Computed values

At the PBEsol level, MgPd2In (Fm-3m) (remark: without LO-TO splitting) shows an ω_max(Γ) of 252 cm⁻¹.

According to r2SCAN, Hf2SnGeO8 (No. 35) (remark: without LO-TO splitting) has an ω_max(Γ) of 803 cm⁻¹.

According to PBEsol, GeSiC (No. 44) (remark: without LO-TO splitting) has an ω_max(Γ) of 670 cm⁻¹.

At the r2SCAN level, Pb4SnS3Se2 (No. 44) ((100) plane strained biaxially by -3%, remaining dimensions unchanged) (remark: without LO-TO splitting) shows an ω_max(Γ) of 232 cm⁻¹.

At the r2SCAN level, Ga3BN3P (No. 156) (remark: without LO-TO splitting) shows an ω_max(Γ) of 898 cm⁻¹.

According to PBEsol, Mg5SSe4 (I4/mmm) (remark: without LO-TO splitting) has an ω_max(Γ) of 316 cm⁻¹.

According to SOGGA, trigonal BaSi2 (P-3m1) (+1.5% biaxial strain in the (10-10) plane) (remark: without LO-TO splitting) has an ω_max(Γ) of 426 cm⁻¹. When BaSi2 (orthorhombic, Pnma) is measured, the highest zone-centre phonon is 486 cm⁻¹ (film, Raman microscopy).

According to r2SCAN, InAl5As3Sb3 (No. 156) ((11-20) plane strained biaxially by -1.5%, remaining dimensions unchanged) (remark: without LO-TO splitting) has an ω_max(Γ) of 386 cm⁻¹.

According to PBEsol, Zn6SeSTe4 (I222) (remark: without LO-TO splitting) has an ω_max(Γ) of 273 cm⁻¹.

At the PBEsol level, TiNiGa (No. 189) ((10-10)-plane biaxial strain: -1%) (remark: without LO-TO splitting) shows an ω_max(Γ) of 281 cm⁻¹.

According to r2SCAN, TiCr2 (Fd-3m) (+3% biaxial strain in the (001) plane, other dimensions held) (remark: without LO-TO splitting) has an ω_max(Γ) of 362 cm⁻¹.

According to PBEsol, B2 NiMn (uniaxial [111] strain of +4.5%) (remark: without LO-TO splitting) has an ω_max(Γ) of 261 cm⁻¹.

According to rev-vdW-DF2, Mg2Al2Se5 (No. 164) (remark: without LO-TO splitting) has an ω_max(Γ) of 460 cm⁻¹.

At the PET-MAD-S 1.6 (machine-learned potential) level, CuHg2AlSe4 (No. 82) (remark: without LO-TO splitting) shows an ω_max(Γ) of 348 cm⁻¹.

At the LDA level, In2Ga2BAs5 (No. 119) (remark: without LO-TO splitting) shows an ω_max(Γ) of 530 cm⁻¹.

According to PET-OMat-S (machine-learned potential), Hg4Cu (No. 139) (remark: without LO-TO splitting) has an ω_max(Γ) of 105 cm⁻¹.

According to PBEsol, InAlS2 (No. 9) (remark: without LO-TO splitting) has an ω_max(Γ) of 473 cm⁻¹.

At the PBEsol level, RbNaNb2O6 (Pm) (remark: doubtful: it relaxed to a cell whose proportions differ from the given one's by over 8%; without LO-TO splitting) shows an ω_max(Γ) of 816 cm⁻¹.

According to PBEsol, Gd2S3-type scandia (remark: without LO-TO splitting) has an ω_max(Γ) of 667 cm⁻¹. In the lab, Sc2O3 (Ia-3) shows a highest zone-centre phonon of 669 cm⁻¹ (powder, Raman).

At the PET-MAD-S 1.6 (machine-learned potential) level, tungsten dioxide (No. 225) ((001) plane strained biaxially by +1%, remaining dimensions unchanged) (remark: without LO-TO splitting) shows an ω_max(Γ) of 522 cm⁻¹.

At the MEAM (force field) level, D022 VPd3 (remark: without LO-TO splitting) shows an ω_max(Γ) of 268 cm⁻¹.

At the PBEsol level, MgHg3S2Te2 (No. 6) ((001) plane strained biaxially by +1.6%, remaining dimensions unchanged) (remark: without LO-TO splitting) shows an ω_max(Γ) of 329 cm⁻¹.

According to r2SCAN, ZrAuCd4 (No. 191) (in the unit cell of ZrAuZn4) (remark: without LO-TO splitting) has an ω_max(Γ) of 289 cm⁻¹.

According to r2SCAN, NiCo2Al3 (No. 123) (remark: without LO-TO splitting) has an ω_max(Γ) of 403 cm⁻¹.

According to PBEsol, Ca3PdAs4 (No. 71) (remark: without LO-TO splitting) has an ω_max(Γ) of 254 cm⁻¹.

According to r2SCAN, CrCdInF6 (P312) (remark: without LO-TO splitting) has an ω_max(Γ) of 503 cm⁻¹.

At the r2SCAN level, VCrB2 (No. 38) (at 2.5 GPa) (remark: without LO-TO splitting) shows an ω_max(Γ) of 817 cm⁻¹.

According to PBEsol, Li2GaScO4 (No. 82) (remark: without LO-TO splitting) has an ω_max(Γ) of 669 cm⁻¹.

At the PET-OMAD-S (machine-learned potential) level, Mo3Ta2NbC6 (No. 164) (remark: without LO-TO splitting) shows an ω_max(Γ) of 699 cm⁻¹.

At the r2SCAN level, NiAlGe (No. 216) (uniaxial [110] strain of +0.8%) (remark: without LO-TO splitting) shows an ω_max(Γ) of 294 cm⁻¹.

According to HSE06, La2Ir2Ni (No. 71) ((001)-plane biaxial strain: +1.5%) (remark: without LO-TO splitting) has an ω_max(Γ) of 224 cm⁻¹.

At the PET-OMat-S (machine-learned potential) level, Ir2PtNi (No. 119) ((001)-plane biaxial strain: +0.75%) (remark: without LO-TO splitting) shows an ω_max(Γ) of 217 cm⁻¹.